First-principles data

## Rb2SrCeS4 (P2/m)
r2SCAN+rVV10 results
V/N: 29.4 Å^3/atom

## rhombohedral intermetallic Mg2Ag2Zn15 (R-3m)
DFT-r2SCAN results
V/N: 15.5 Å^3/atom

## orthorhombic lead tin selenide (PbSn3Se4) (Cmmm)
r2SCAN+rVV10 results
V/N: 27.4 Å^3/atom

## hexagonal LaCeH2Cl4 (P-6m2)
r2SCAN+rVV10 results
V/N: 22.3 Å^3/atom

## monoclinic potassium lead vanadium oxide (KPbVO5) (C2/c)
DFT-r2SCAN results
V/N: 15.2 Å^3/atom

## tetragonal intermetallic Mn2TiSn (P4/mmm)
DFT-r2SCAN results
V/N: 16.6 Å^3/atom

## orthorhombic titanium manganese silicide (TiMnSi) (Pnma)
DFT-r2SCAN results
V/N: 14.2 Å^3/atom

## Mn2TeSe3 (P-3m1)
r2SCAN+rVV10 results
V/N: 22.2 Å^3/atom

## tetragonal rubidium potassium osmium oxide (Rb2KOsO4) (I4/mmm)
DFT-r2SCAN results
V/N: 19.3 Å^3/atom

## orthorhombic copper gallium chromium oxide (CuGaCrO4) (C2221)
r2SCAN+U results
V/N: 10.2 Å^3/atom

## tetragonal iron nickel antimonide (FeNi6Sb) (P4/mmm)
DFT-r2SCAN results
V/N: 11.8 Å^3/atom

## NiCrV4O12 (P1)
r2SCAN+U results
V/N: 13.0 Å^3/atom

## orthorhombic bismuth copper tin sulfide (Bi2CuSnS5) (Cmc21)
DFT-r2SCAN results
V/N: 23.1 Å^3/atom

## orthorhombic strontium protactinium selenide (Sr2PaSe4) (Pbam)
r2SCAN+rVV10 results
V/N: 30.4 Å^3/atom

## tetragonal strontium copper fluoride (Sr2CuF6) (I4/mmm)
r2SCAN+U results
V/N: 13.4 Å^3/atom
lab value: Sr2CuF6 (Cmce): volume 14.88 Å³/atom (diffraction)

## WMn2Ni9 (P4/mmm)
DFT-r2SCAN results
V/N: 11.4 Å^3/atom

## ScZrSb (I4/mmm)
DFT-r2SCAN results
V/N: 23.1 Å^3/atom

## orthorhombic intermetallic La5In2 (Ibam)
DFT-r2SCAN results
V/N: 33.7 Å^3/atom

## Sc4CSe3 (I4/mmm)
DFT-r2SCAN results
V/N: 18.8 Å^3/atom

## trigonal barium calcium selenide (BaCa2Se3) (P-3m1)
r2SCAN+rVV10 results
V/N: 29.0 Å^3/atom

## tetragonal molybdenum iron zinc nitride (MoFe2ZnN) (P4/mmm)
DFT-r2SCAN results
V/N: 11.9 Å^3/atom

## orthorhombic intermetallic ScZrGa2 (Amm2)
DFT-r2SCAN results
V/N: 19.5 Å^3/atom

## BaAu6Zn (R-3m)
DFT-r2SCAN results
V/N: 22.5 Å^3/atom

## monoclinic C16H12BrNO3 (P21)
r2SCAN+rVV10 results
V/N: 10.1 Å^3/atom

## hexagonal intermetallic Zr6CoSn2 (P-62m)
DFT-r2SCAN results
V/N: 21.4 Å^3/atom

## Li2S2O6·2H2O (Pnma)
r2SCAN+rVV10 results
V/N: 9.4 Å^3/atom

## monoclinic intermetallic V5Mn (C2/m)
DFT-r2SCAN results
V/N: 12.8 Å^3/atom

## Rb2CoTiS4 (Fddd)
r2SCAN+rVV10 results
V/N: 27.3 Å^3/atom

## monoclinic copper manganese gallium sulfide (CuMnGaS3) (Cm)
DFT-r2SCAN results
V/N: 19.5 Å^3/atom

## orthorhombic hafnium nickel germanide (Hf3Ni4Ge4) (Immm)
DFT-r2SCAN results
V/N: 14.7 Å^3/atom

## monoclinic C16H19I3N2 (C2/m)
r2SCAN+rVV10 results
V/N: 11.5 Å^3/atom

## cubic intermetallic YNi4Al (F-43m)
DFT-r2SCAN results
V/N: 13.5 Å^3/atom